1. VP4 (space group C2/c): r²SCAN mass density 3.50 g/cm3, atomization energy per atom 4.09 eV per atom
2. Al₃Ca₃O₁₄SbSi₂ (space group P321): HSE06 computed E_gap 6.0 eV
3. Au₄CdPd₇ (space group P-1): RPBE (remark: on (001)) EDL capacitance calculated with the RPBE functional 13.8 μF/cm², potential of zero charge (RPBE) 0.38 V
4. O₉TiV₃ (space group Cc): r2SCAN+U (remark: the magnetic order is undecided) net magnetization 0.1 μ_B/atom
5. Ba₄MgN₆Si₂ (space group Fddd): r²SCAN heat of formation -1.1 eV per atom
6. AsP₄Y (space group P2₁/m): r2SCAN+rVV10 average volume per atom 21 A^3/atom
7. (101) ErMnSi surface (space group Pnma): r²SCAN r²SCAN adsorption energy E_ads of molecularly adsorbed H₂O -1.02 eV
8. AgSnTm (space group P6₃mc): r2SCAN+rVV10 average volume per atom 23 A^3/atom
9. (010) BiNd₃Te₂ surface (space group Cmmm): r²SCAN r²SCAN adsorption energy E_ads of molecularly adsorbed H₂O -0.75 eV
10. AgCeSn (space group P6₃mc): r²SCAN mass density 7.84 g/cm3, energy relative to competing phases -76 meV atom⁻¹, atomization energy per atom 4.02 eV per atom, density of states at the Fermi level 0.04 per eV per atom
11. BaLa₂S₅Zn (space group I4/mcm): G0W0 with spin-orbit coupling computed E_gap 2.6 eV
12. laurite (ruthenium disulfide): QSGW with the vertex quasiparticle band gap from QSGW including vertex corrections 1.76 eV, minimum direct band gap from QSGW with vertex corrections 2.14 eV [measured: band gap 1.3 eV (single crystal, optical), smallest direct gap 1.85 eV]
13. KZn4As2P (space group R-3m): r2SCAN+rVV10 computed E_gap 0.1 eV
14. Zr3CuS (space group Cmcm), (023) surface: r²SCAN E_surf 1.5 J/m^2
15. spiroffite (Mn₂O₈Te₃): r2SCANh average volume per atom 16 A^3/atom [measured: volume 15.67 Å³/atom (diffraction)]
16. TbPdSn (space group P-62m), (11-21) surface: RPBE H adsorption energy (RPBE) -0.50 eV